{"compound": "KVO3", "space_group": "Pbcm", "method": "r2SCAN meta-GGA", "average volume per atom [Å^3/atom]": 15.7, "measured": "volume = 15.87 Å³/atom (diffraction)"}
{"compound": "HgPo", "space_group": "Fm-3m", "method": "GGA-PBEsol", "intrinsic coherence length ξ_0 [nm]": 135, "λ × mean-squared phonon energy [meV²]": 38, "relative spread of the superconducting gap Δ_k across the Fermi surface [%]": 51, "intrinsic London penetration depth [nm]": 41, "logarithmic average phonon frequency ω_log [meV]": 4.1}